Computed values

Fe4Co2NiIr (P4/mmm); r²SCAN; ΔHf: -0.13 eV/atom
UPS (P4/nmm); LDA; ΔHf: -1.18 eV/atom
Li3NbS4 (I-43m); HSEsol; ΔHf: -1.31 eV/atom
CsW2Cl7 (I4/mmm); r²SCAN+U+rVV10; ΔHf: -1.14 eV/atom
CsPbSb (C2/m); r²SCAN+rVV10; ΔHf: -0.46 eV/atom
AgMnCrTe4 (Imma); GGA-PBE; ΔHf: -0.18 eV/atom
potassium sulfate (Cmc21); GGA-PBE; ΔHf: -1.84 eV/atom [lab value: K2SO4 (II, Pnma): formation enthalpy -342.66 kcal/mol (298 K)]
GdIr2Pt3 (P6/mmm); r²SCAN; ΔHf: -0.45 eV/atom
cesium hydride (Cmcm); r²SCAN+rVV10; ΔHf: -0.28 eV/atom [lab value: CsH (Fm-3m): formation enthalpy -54.2 kJ/mol (at 298 K, from a table of recommended values)]
KScF4 (P2/c); r²SCAN; ΔHf: -3.87 eV/atom
V2WRuP4 (P21); r²SCAN; ΔHf: -0.69 eV/atom
SnWO3 (P-1); r²SCAN+rVV10; ΔHf: -1.80 eV/atom
K5BiO5 (C2/m); r²SCAN; ΔHf: -1.34 eV/atom
K2NiO3 (C2/m); r²SCAN; ΔHf: -1.21 eV/atom
Ba2SbBr (Fm-3m); r²SCAN+rVV10; ΔHf: -1.76 eV/atom
FePt(CN)2 (R-3m); r²SCAN; ΔHf: 0.22 eV/atom